Computed values

When W2CrTe4Se2 (P3m1) is calculated with DFT-HSE06, the calculated band gap is 0.00 eV.

We ran MACE-MPA-0 (machine-learned potential) on Cr7Si (I4/mmm) and found that its elastic constant C44 is 101.9 GPa, its Poisson's ratio (Hill average) is 0.286, its longitudinal speed of sound in a polycrystal is 7.083 km/s, its transverse speed of sound in a polycrystal is 3.880 km/s and its elastic Debye temperature is 569.5 K.

We ran MACE-MPA-0 (machine-learned potential) on Sc2SbS (R-3m) and found that its elastic constant C44 is 63.74 GPa, its Poisson's ratio (Hill average) is 0.238, its longitudinal speed of sound in a polycrystal is 5.210 km/s, its transverse speed of sound in a polycrystal is 3.056 km/s and its elastic Debye temperature is 364.0 K.

When C5H8F4N2O (C2/c) ((001) in-plane biaxial strain of +1.5%, no out-of-plane cell relaxation) is calculated with rVV10, the energy relative to the unstrained cell is 0.418 meV/atom and the mean in-plane stress, positive in tension is 0.485 GPa.

We ran DFT-PBEsol on W6SnPb (Pm-3) and found that its density of states within about 0.2 eV of the Fermi level is 0.540 states/eV per atom.

We ran optB88-vdW on TaRuFeTl (F-43m) and found that its volume is 15.8 Å³/atom.

When Mo2CrRuN4 (P-3m1) is calculated with DFT-PBEsol, the volume is 9.3 Å³/atom.

When Mg5In (Amm2) is calculated with DFT-r2SCAN, the bulk modulus is 42 GPa.

We ran MACE-MPA-0 (machine-learned potential) on Au4Si (P4/nmm) and found that its formation energy is 0.00 eV/atom.

We ran DFT-HSE06 on Sr2CoAl (R3m) and found that its formation energy is 0.18 eV/atom.

When Ga2AlB2N5 (R3m) is calculated with DFT-r2SCAN, the electron effective mass is 0.42 m_e.

We ran SCAN on InGaNSb (P3m1) and found that its density of states within about 0.2 eV of the Fermi level is 0.177 states/eV per atom.

We ran HISS on Fe2Al3Ga (Fd-3m) and found that its density of states within about 0.4 eV of the Fermi level is 0.274 states/eV per atom.

We ran PET-OMat-S+D3(BJ) (machine-learned potential) on HgN6 (P21/c) and found that its formation energy is 0.54 eV/atom. Measurements on HgN6 (Pca21) find a formation enthalpy of 133 kcal/mol, or 0.8239 eV/atom (single crystal, 298 K).

We ran DFT-PBEsol on Si2BGe (C2/m) (remark: doubtful: a label or description may not fit the structure that was computed) and found that its volume is 17.7 Å³/atom.

We ran DFT-PBEsol on CuPt-ordered Ga2PAs (pressure: 1.5 GPa) and found that its volume is 20.9 Å³/atom.

We ran PBEsol+DMFT on VNbWRu3 (P4mm) and found that its largest lasting moment of a d shell in the paramagnet is 0.169 μB, its largest instantaneous moment of a d shell is 1.790 μB and its mass enhancement of the quasiparticles is 1.139.

We ran TM on Ge2Si2C (Imm2) ((100) in-plane biaxial strain of -3.6%, no out-of-plane cell relaxation) and found that its density of states within about 0.2 eV of the Fermi level is 0.070 states/eV per atom.

We ran DFT (LDA) on Pb2RuTaO6 (P4/mmm) (at 15 GPa) (remark: doubtful: the smearing may have much effect on the result) and found that its density of states within about 0.2 eV of the Fermi level is 0.432 states/eV per atom and its largest spin moment on one atom is 0.000 μB.

When Mg8Te3Se5 (Cm) is calculated with DFT-HSE06, the calculated smallest direct gap is 2.612 eV and the hole mass (harmonic mean over directions) is 0.476 m_e.

When Ca2Bi2O7 (C2/m) is calculated with SevenNet-0 (machine-learned potential), the volume is 18.3 Å³/atom.

We ran TASK on HfSn2S5Se (Cm) and found that its electron effective mass is 0.88 m_e.

When Rh5Al3 (Cmmm) ((001) in-plane biaxial strain of +0.5%) is calculated with DFT-PBEsol, the volume is 13.5 Å³/atom.

When paramontroseite VO2 (Pnma) (-2.4% biaxial strain in the (010) plane, other dimensions held) is calculated with DFT-HSE06 (remark: doubtful), the calculated band gap is 0.72 eV. In experiments on unstrained VO2 (monoclinic M1, P21/c), the band gap is 0.6 eV.